Task: estimate the r²SCAN result for CMo2Si in R-3m.
Answer: crystal density 7.458 g/cm^3, mean nearest-neighbor separation 2.259 Å, a-axis lattice constant 3.029 Å, unit-cell parameter c 19.51 Å and ⟨d_NN⟩ (Mo site, 3-fold coordination) 2.107 Å

Q: What does PBE give for lanthanum lutetium oxide (LaLuO3) in P3m1 (remark: without LO-TO splitting)?
A: The highest Γ-point phonon frequency is 511 cm-1.

Q: What does MACE-MPA-0 (machine-learned potential) give for NRu2 in R-3m ([0001]–[1-100] shear strain: +1.8%)?
A: The total energy per atom referenced to zero strain is 0.505 meV per atom and the shear component of the stress tensor is 0.823 GPa.

Task: estimate the RPBE result for aluminum tantalate (AlTaO4) in P-4m2 (under 4.5 GPa).
Answer: volume 10.0 A^3/atom
Measurements on AlTaO4 (C2/m) at ambient pressure find a volume of 11.73 Å³/atom (diffraction).